{"formula": "Au2LaP2Sr", "sg": "P-3m1", "case": "on the lattice of SrLaPt2P2", "xc": "DFT (r2SCAN)", "computed VBM–CBM gap [eV]": 0.00}
{"formula": "CaC2-type barium peroxide", "case": "+1.5% uniaxial strain along [001]", "xc": "hybrid DFT (HSE06)", "computed VBM–CBM gap [eV]": 3.80}
{"formula": "CsRbGeBr4", "sg": "I4mm", "case": "-2% biaxial strain in the (110) plane", "xc": "evGW0@r2SCAN", "computed VBM–CBM gap [eV]": 2.32}
{"formula": "FeSi2 (iron disilicide)", "sg": "Fm-3m", "case": "+2.4% biaxial strain in the (001) plane", "xc": "hybrid DFT (HSE06)", "computed VBM–CBM gap [eV]": 0.00, "experiment": "unstrained FeSi2 (beta (orthorhombic), Cmce): band gap 0.81 eV (single crystal, 4 K, optical transmission)"}
{"formula": "CoIrW2", "sg": "I4/mmm", "xc": "AM05", "computed VBM–CBM gap [eV]": 0.00}
{"formula": "Ag2BaPt3", "sg": "P6/mmm", "xc": "DFT (r2SCAN)", "computed VBM–CBM gap [eV]": 0.00}
{"formula": "RhPt2Sn", "sg": "P4/mmm", "case": "+2.4% uniaxial strain along [110], other dimensions held", "xc": "hybrid DFT (HSE06)", "computed VBM–CBM gap [eV]": 0.00}
{"formula": "AgCuS6Sc2Sn2", "sg": "Cm", "case": "+2% uniaxial strain along [100]", "xc": "GW (G0W0@r2SCAN)", "computed VBM–CBM gap [eV]": 1.62}
{"formula": "Ni3TeO6-type Mn2O6SbSc", "xc": "HISS", "remark": "not the ground state", "computed VBM–CBM gap [eV]": 4.58}
{"formula": "ordered SiS0.5TeSe0.5", "sg": "Cm", "xc": "HSE06+D3", "computed VBM–CBM gap [eV]": 2.08}
{"formula": "ordered Mg2Zn0.5Cd0.5As2", "sg": "Cm", "xc": "DFT (r2SCAN)", "computed VBM–CBM gap [eV]": 0.80}
{"formula": "alpha-N", "sg": "Pa-3", "xc": "B1WC", "computed VBM–CBM gap [eV]": 9.27, "experiment": "N2 (Pa-3): optical gap 8.5 eV (film, 6 K, VUV absorption)"}